{"formula": "fluorite-type CoSi₂", "sg": "Fm3̄m", "case": "ε_[110] = +1.5%, uniaxial", "xc": "MACE-MPA-0 (machine-learned potential)", "volume [Å³/atom]": 13.0, "experiment": "unstrained CoSi2 (Fm-3m): volume = 12.87 Å³/atom (diffraction)"}
{"formula": "SnO", "sg": "Pmn2₁", "xc": "r2SCAN+rVV10", "remark": "doubtful: it includes the strain energy of another functional's geometry", "formation enthalpy [eV atom⁻¹]": -1.35, "experiment": "SnO (P4/nmm): formation enthalpy = -285.8 kJ/mol, or -1.481 eV/atom (298 K, Barin thermochemical tables)"}
{"formula": "AlInO₃", "sg": "R3c", "case": "+1.5% (0001) biaxial strain", "xc": "PBE+D3(BJ)", "calculated energy band gap [eV]": 2.10}
{"formula": "V₂N", "sg": "P3̄1m", "case": "fixed Ta₂N cell", "xc": "PW91", "DOS near E_F (about ±0.2 eV) [states/eV per atom]": 0.929}
{"formula": "Hf₅S₆Se₄", "sg": "Cm", "xc": "rev-vdW-DF2", "remark": "doubtful", "CBM effective mass [m0]": 0.53}
{"formula": "Zn₄MgS₅", "sg": "R3m", "case": "-1.5% (0001) biaxial strain", "xc": "GGA-PBE", "hole eff. mass (directional harmonic avg.) [m0]": 0.480, "E_strained − E_unstrained [meV per atom]": 3.990, "avg. in-plane stress (+ = tension) [GPa]": -2.094}
{"formula": "NaLiTa2O6", "sg": "P4/mmm", "xc": "GGA-PBEsol", "remark": "doubtful", "CBM effective mass [m0]": 0.40}
{"formula": "Fe₂CeCaO₆", "sg": "R32", "case": "under 8 GPa", "xc": "GGA-PBEsol", "remark": "doubtful", "DOS near E_F (about ±0.2 eV) [states/eV per atom]": 0.809, "spin polarization near the Fermi level [%]": -63.17}
{"formula": "ReMo₃S₅Se₃", "sg": "Cm", "xc": "GFN1-xTB (tight binding)", "calculated energy band gap [eV]": 0.00}
{"formula": "Ge₃N₄", "sg": "I4̄3d", "xc": "PET-OMat-S (machine-learned potential)", "total-energy difference E − E_Fd3̄m [meV per atom]": -50.75}
{"formula": "beta-Mg₃As₂", "sg": "P3̄m1", "xc": "GGA-PBEsol", "wavenumber of the lowest-lying optical phonon at the Brillouin zone centre (negative if imaginary) [cm^-1]": 109.2}
{"formula": "SnSiSSe₃", "case": "free-standing 2D crystal, isotropic in-plane strain of +2.4%", "xc": "DFT-LDA", "remark": "doubtful", "workfunction [eV]": 6.04}
{"formula": "AlBP₂", "sg": "C2/m", "case": "ε_[010] = +1%, uniaxial", "xc": "DFT-LDA", "DOS near E_F (about ±0.4 eV) [states/eV per atom]": 0.085}
{"formula": "MnCoPt", "sg": "I4mm", "case": "on the lattice of MnCoNi", "xc": "r²SCAN", "calculated energy band gap [eV]": 0.00}
{"formula": "ZnSnO₂", "sg": "P2₁/m", "xc": "r2SCAN+rVV10", "formation enthalpy [eV atom⁻¹]": -1.38}
{"formula": "Ti₂CN", "sg": "Pmm2", "xc": "MACE-MPA-0 (machine-learned potential)", "energy relative to the Pmmm ordering [meV per atom]": -10.72}
{"formula": "Zr₂SnSrO₆", "sg": "P4/mmm", "xc": "r²SCAN", "remark": "doubtful: it includes the strain energy of another functional's geometry", "formation enthalpy [eV atom⁻¹]": -3.06}
{"formula": "Mo₂W₂Te₅SSe₂", "sg": "Cm", "case": "+2.4% biaxial strain parallel to (100), zero out-of-plane strain", "xc": "r2SCAN+rVV10", "CBM effective mass [m0]": 0.75}
{"formula": "Cd3SeTe2", "sg": "P3m1", "case": "-3.6% uniaxial strain along [0001]", "xc": "DFT-LDA", "wavenumber of the lowest-lying optical phonon at the Brillouin zone centre (negative if imaginary) [cm^-1]": 26.27}
{"formula": "1T-CrTe₂", "sg": "P3̄m1", "case": "fixed RhTe₂ cell", "xc": "DFT-LDA", "DOS at the Fermi level [states/eV per atom]": 0.657, "⟨v_F⟩ [10⁵ m/s]": 4.828, "spin polarization near the Fermi level [%]": 41.37, "max. atomic spin moment m_s [μ_B]": 2.568}
{"formula": "Ni9Al2Ge", "sg": "P4/mmm", "case": "+2.25% biaxial strain in the (100) plane", "xc": "GGA-PBE", "magnetic moment [μ_B/atom]": 0.00}
{"formula": "InAlAsBi", "sg": "R3m", "case": "fixed InAlAsSb cell", "xc": "SevenNet-l3i5 (machine-learned potential)", "wavenumber of the lowest-lying optical phonon at the Brillouin zone centre (negative if imaginary) [cm^-1]": 20.57}
{"formula": "InY₂N₃", "sg": "P3̄m1", "case": "ε_[0001] = +2%, uniaxial", "xc": "DFT-LDA", "mean strain normal to the load axis [%]": -0.420}
{"formula": "Zn₃HgS₄", "sg": "P4̄m2", "case": "+1.2% (001) biaxial strain", "xc": "r²SCAN", "volume [Å³/atom]": 21.2}